According to DFT-PBEsol, cupric sulfate (I-4) has a magnetic moment per atom of 0.17 μB per atom.
According to rVV10, YCoSi2 (Cmcm) (on the lattice of LaCoSi2) has a magnetic moment per atom of 0.12 μB per atom.
At the SOGGA level, Ca2VO4 (Fd-3m) shows a magnetic moment per atom of 0.14 μB per atom.
According to mBEEF, LaTi5Al4 (P4/mmm) (on the lattice of LaSc5Al4) (remark: doubtful) has a magnetic moment per atom of 0.57 μB per atom.
At the r²SCAN+rVV10 level, β-NiMn shows a magnetic moment per atom of 2.38 μB per atom.
At the DFT-HSE06 level, CuPtF6 (R-3) shows a magnetic moment per atom of 0.12 μB per atom.
According to DFT (LDA), FePdPt2 (P4/mmm) (+1.5% uniaxial strain along [110]) has a magnetic moment per atom of 1.04 μB per atom.
At the DFT-PBEsol level, Ta2FeCoPd4 (Cmmm) shows a magnetic moment per atom of 0.37 μB per atom.
According to r²SCAN+rVV10, nickel(II) perrhenate (P-3m1) has a magnetic moment per atom of 0.18 μB per atom.
At the DFT-HSE06 level, W3Mn (Cmmm) shows a magnetic moment per atom of 0.82 μB per atom.
At the DFT-PBEsol level, CrAg8 (I4/mmm) shows a magnetic moment per atom of 0.48 μB per atom.
According to DFT (LDA), Sr4MnPdO6 (C2/m) has a magnetic moment per atom of 0.33 μB per atom.
According to DFT-PBEsol, Pt4NiAu (P4/mmm) has a magnetic moment per atom of 0.22 μB per atom.
At the MS2 level, full-Heusler TiCo2Ge shows a magnetic moment per atom of 0.50 μB per atom. In the lab, it shows a saturation moment per atom of 0.485 μB (L2_1).
According to DFT-PBEsol, Ca2FeAgO6 (R-3) (on the lattice of Sr2FeAgO6) has a magnetic moment per atom of 0.34 μB per atom.
At the HISS level, Fe2PtPd (P4/mmm) (+2.4% biaxial strain in the (001) plane) (remark: doubtful: it relaxed to a cell whose proportions differ from the given one's by over 8%) shows a magnetic moment per atom of 1.89 μB per atom.
According to DFT-r2SCAN, RhNi2Ag3 (P4/mmm) has a magnetic moment per atom of 0.29 μB per atom.
At the DFT-PBEsol level, Er2BiS2 (I4/mmm) (remark: doubtful) shows a magnetic moment per atom of 1.11 μB per atom.
At the DFT-r2SCAN level, Rb3Cr3Se5S (Cm) shows a magnetic moment per atom of 0.75 μB per atom.
At the AM05 level, L10 NiPt (P4/mmm) shows a magnetic moment per atom of 0.51 μB per atom. When Ni0.5Pt0.5 (alloy, Fm-3m) is measured, the saturation moment per atom is 0.22 μB (average moment per atom).
At the DFT-PBEsol level, Cu3Au-type VPt3 (+3% uniaxial strain along [001]) shows a magnetic moment per atom of 0.32 μB per atom. Experimentally, unstrained VPt3 (Cu3Au type, Pm-3m) has a saturation moment per atom of 0.0253 μB (atomically ordered).
At the DFT-r2SCAN level, Mn2OSe (I-42d) (remark: not the ground state) shows a magnetic moment per atom of 2.50 μB per atom.
At the DFT-PBEsol level, YCo2Ag (P4/mmm) (on the lattice of ScCo2Ag) shows a magnetic moment per atom of 0.40 μB per atom.
According to BLYP, HfCo2Au (P4/mmm) has a magnetic moment per atom of 0.22 μB per atom.